First-principles data

## rock-salt InAs (space group Fm-3m), +1% biaxial strain in the (001) plane
GFN1-xTB (tight binding) results
lowest zone-center optical phonon frequency (negative if imaginary): 191.8 1/cm

## BaZnO<sub>2</sub> (space group Cmcm), at 10 GPa
DFT (r2SCAN) results
ΔV/V: -7.941 %

## B20 RuGe (space group P213)
hybrid DFT (HSE06) results
calculated direct gap E<sub>g</sub>,dir: 0.728 eV
measured: band gap 0.15 eV (B20 cubic, ceramic, electrical resistivity)

## Y<sub>3</sub>Co<sub>2</sub>Ga (space group P4/mmm), -0.75% biaxial strain in the (001) plane
HLE17 results
density of electronic states g(E) within roughly 0.2 eV on either side of the Fermi level: 0.526 states/eV per atom
spin polarisation of the electronic states near the Fermi level: -5.86 %
maximum spin magnetic moment on a single atom: 1.511 μB

## Ba2P (space group Fm-3m)
hybrid DFT (HSE06) results
density of electronic states g(E) within roughly 0.2 eV on either side of the Fermi level: 0.473 states/eV per atom
mean magnitude of the group velocity on the Fermi surface: 4.860 10⁵ m/s
Voigt–Reuss–Hill shear modulus: 13.89 GPa
aggregate Young's modulus Y (VRH): 36.21 GPa
elastic stiffness coefficient c<sub>11</sub>: 63.98 GPa
elastic stiffness coefficient c<sub>12</sub>: 14.03 GPa

## Pb<sub>3</sub>As<sub>4</sub> (space group P-43m)
rev-vdW-DF2 results
density of electronic states g(E) within roughly 0.2 eV on either side of the Fermi level: 0.192 states/eV per atom
Voigt–Reuss–Hill shear modulus: 14.36 GPa
aggregate Young's modulus Y (VRH): 37.06 GPa
elastic stiffness coefficient c<sub>11</sub>: 43.23 GPa
elastic stiffness coefficient c<sub>12</sub>: 22.53 GPa
elastic stiffness coefficient c<sub>44</sub>: 17.89 GPa

## AlB2-type ScB<sub>2</sub>, +0.8% biaxial strain in the (0001) plane
DFT (LDA) results
lowest zone-center optical phonon frequency (negative if imaginary): 431.7 1/cm

## K<sub>2</sub>SrMgP<sub>2</sub> (space group P-4m2)
DFT (r2SCAN) results
remark: without LO-TO splitting
highest-frequency Γ mode without LO–TO splitting: 282 1/cm